compound & space group & case & method & result & lab value \\
\hline
Ga$_{3}$B$_{5}$N$_{5}$As$_{3}$ & P3m1 & fixed Al$_{3}$B$_{5}$N$_{5}$As$_{3}$ cell & rev-vdW-DF2 & D(E) averaged from about 0.4 eV below to about 0.4 eV above E$_{F}$ 0.307 states/eV per atom & - \\
hafnium titanium iridium oxide Hf$_{2}$TiIrO$_{8}$ & C2/m & -4.5% biaxial (001) strain at constant perpendicular cell length & r2SCAN & total magnetic moment per atom 0.08 Bohr magnetons per atom & - \\
intermetallic Ag$_{12}$Al$_{5}$Zn & P$\bar{6}$2m & - & HSE06 & D(E) averaged from about 0.4 eV below to about 0.4 eV above E$_{F}$ 0.180 states/eV per atom & - \\
arsenic monosulfide & Cmc2$_{1}$ & - & LDA & D(E) averaged from about 0.4 eV below to about 0.4 eV above E$_{F}$ 0.431 states/eV per atom & - \\
nickel silver selenide Ni$_{4}$AgSe$_{8}$ & F$\bar{4}$3m & +0.8% axial strain in the [111] direction & PBEsol & volume per atom 19.7 Å^3/atom & - \\
Al4NP2As & Pm & on the lattice of Ga4NP2As & PBEsol & mean distance to the closest neighbouring atom 2.161 Å & - \\
MgZnSiAl$_{2}$ & I4mm & +1% axial strain in the [110] direction & HSE06 & D(E) averaged from about 0.2 eV below to about 0.2 eV above E$_{F}$ 0.269 states/eV per atom & - \\
boron nitride & F$\bar{4}$3m & - & LDA & volume per atom 5.8 Å^3/atom & volume = 5.91 Å³/atom (diffraction) \\